Computed values

| formula | symmetry | case | method | remark | result | expt. |
|---|---|---|---|---|---|---|
| As1 Na2 P1 S4 | No. 1 | - | r²SCAN | - | enthalpy of formation -0.74 eV atom⁻¹ | - |
| In1 Ni1 Rh1 Zr1 | No. 216 | - | r²SCAN | - | unit cell dimension a 6.391 Å; density ρ 9.356 g/cm3; mean NN distance 2.767 Å | - |
| SrTa2O6 | P4/mmm | - | r²SCAN | - | calculated direct gap E_g,dir 2.866 eV | SrTa2O6 (orthorhombic, Pnma): band gap 4.4 eV |
| Co1 Pt1 Si1 | No. 216 | - | GGA-PBEsol | - | enthalpy of formation -0.57 eV atom⁻¹ | - |
| Br4 Cu2 Zn1 | No. 121 | - | SCAN+rVV10 | - | average volume per atom 24.5 Å^3/atom | - |
| As2 Ba1 Te4 | No. 166 | - | DFT-LDA | doubtful: the gap is so narrow that the bands may be crossed or inverted | calculated direct gap E_g,dir 0.231 eV | - |
| CrB-type NiB | - | - | CHGNet 0.3.0 (machine-learned potential) | - | average volume per atom 8.0 Å^3/atom | volume 8.02 Å³/atom (diffraction) |
| scheelite-type CaMoO4 | - | -1% [001] uniaxial strain | GGA-PBEsol | without LO-TO splitting | top zone-centre optical mode 879 1/cm | unstrained CaMoO4 (I41/a): highest zone-centre phonon 879 cm⁻¹ (spontaneous Raman) |